Computed values

When CrB2 (P6/mmm) is measured, the ordered moment is 0.5 μB (hexagonal C32 (AlB2-type), single crystal, for Cr, neutron scattering). AlB2-type chromium diboride (P6/mmm, No. 191) was studied in r2SCAN+rVV10, where its density of states within about 0.4 eV of the Fermi level equals 0.397 states/eV per atom, its spin polarisation near the Fermi level equals 63.17 % and its largest spin moment on one atom equals 2.049 μB.
Within HSE06, the (112̄0) surface of KNaTeBr₆ (P312, No. 149) (d_slab = 7.3 Å) is found to have an electron affinity of 4.2 eV.
The (112̄0) surface of Ca-Mg-Au compound CaMgAu₂ (R3̄m, No. 166) (d_slab = 11.6 Å) was studied in r²SCAN, where its mean distance to the nearest neighbour equals 2.824 Å, its distance between the film's outermost nuclei equals 9.257 Å and its shortest distance between two atoms equals 2.722 Å.
The (11-20) surface of WCr3Al2C2 (P3m1) (7.2 Å film) was studied in HSE06, where its net magnetic moment equals 0.8 μB/atom.
Within MACE-MPA-0 (machine-learned potential), the (110) surface of LiTl (Pm-3m) (16.9 Å film) is found to have a surface energy of 0.4 J/m2.
The (100) surface of PrCoGe (P4/nmm) (4.1 Å film) was studied in PBEsol, where its surface energy equals 1.3 J/m2.
Within r2SCAN+D3(BJ), SbInSeTe₂ (R3m, No. 160) is found to have a volume of 30 Å³/atom.
Within HSE06, CsGaBr4 (Pnma) is found to have a formation energy of -1.4 eV/atom.
Experimentally, CsK2Sb (cubic, Fm-3m) has an electron affinity of 1.1 eV (p-type photocathode). Within SCAN+rVV10, the (110) surface of cubic cesium potassium antimonide (d_slab = 9.1 Å) is found to have an electron affinity of 2.4 eV.
The (100) surface of erbium iron silicide ErFe₂Si₂ (I4/mmm, No. 139) (d_slab = 3.9 Å) was studied in PBEsol, where its calculated band gap equals 0.0 eV.
Within r²SCAN, a neutral Y-on-Ir antisite in Mg3Y4Ir (P4/mmm) (32-atom cell) is found to have a mean outward shift of the defect site's first shell of neighbours of 0.199 Å and a largest shift of a host atom of 0.199 Å.
Within r²SCAN, the (010) surface of hafnium zirconium niobium nitride Hf₂Zr₂NbN₅ (Imm2, No. 44) (d_slab = 6.8 Å) is found to have a surface energy of 1.6 J/m2.